{"compound": "AlZnScO4", "space_group": "R3m", "system": "-2% biaxial strain in the (0001) plane", "method": "DFT-PBEsol", "lattice constant a [Å]": 3.150, "c [Å]": 25.66, "ρ_calc [g/cm^3]": 4.549, "average nearest-neighbor distance [Å]": 1.915, "shortest Al–neighbor distance in the first coordination shell [Å]": 1.819, "longest Al–X distance (X = first-shell neighbor) [Å]": 1.899}
{"compound": "Ba2CrReO6", "space_group": "Fm-3m", "system": "on the lattice of Sr2CrReO6", "method": "DFT-PBEsol", "remark": "doubtful", "average nearest-neighbor distance [Å]": 2.095, "average distance from the Ba site to its 12 nearest neighbors [Å]": 2.746}
{"compound": "Ga2NP", "space_group": "Amm2", "method": "rVV10", "mean atomic volume [Å³/atom]": 19.2}
{"compound": "Ni3PtRu3Ge4", "space_group": "P3m1", "system": "-2.25% biaxial strain in the (0001) plane", "method": "RPBE", "density of electronic states g(E) within roughly 0.4 eV on either side of the Fermi level [states/eV per atom]": 0.707}
{"compound": "ZnLiPS4", "space_group": "I-4", "system": "at 0.5 GPa", "method": "DFT-PBE", "ΔV/V0 [%]": -1.614}
{"compound": "Co3IrSi4", "space_group": "R3", "method": "DFT-PBEsol", "computed bandgap [eV]": 0.00}
{"compound": "willemite-II Si3N4", "system": "-0.5% biaxial strain in the (111) plane", "experiment": "unstrained Si3N4 (cubic spinel, Fd-3m): band gap 4.8 eV (powder, soft X-ray absorption and emission spectroscopy)", "method": "HSE06@PBE", "computed minimum direct band gap [eV]": 5.673}
{"compound": "AgNaClBr", "space_group": "R3m", "system": "-0.75% biaxial strain in the (0001) plane", "method": "DFT-PBEsol", "low-frequency dielectric constant": 8.9}
{"compound": "Fe2RhNi", "space_group": "P4/mmm", "method": "DFT-PBE", "density of electronic states g(E) within roughly 0.2 eV on either side of the Fermi level [states/eV per atom]": 1.032, "DOS spin polarization near EF [%]": -73.88, "maximum local spin moment [μB]": 3.167}
{"compound": "ordered Cs0.5Na0.5I", "space_group": "P-3m1", "method": "DFT (r2SCAN)", "directionally averaged hole effective mass (harmonic mean) [m0]": 1.048}
{"compound": "CuAl2-type NiZr2", "system": "-0.8% biaxial strain in the (001) plane", "method": "DFT-PBE", "density of electronic states g(E) within roughly 0.2 eV on either side of the Fermi level [states/eV per atom]": 1.058, "strain-induced change in total energy [meV per atom]": 1.446, "mean in-plane stress σ∥ (positive = tensile) [GPa]": -1.505}
{"compound": "AlInCu2O4", "space_group": "P2/m", "method": "MACE-MPA-0 (machine-learned potential)", "minimum optical phonon frequency ω_min at the Γ point (imaginary modes negative) [1/cm]": 91.02}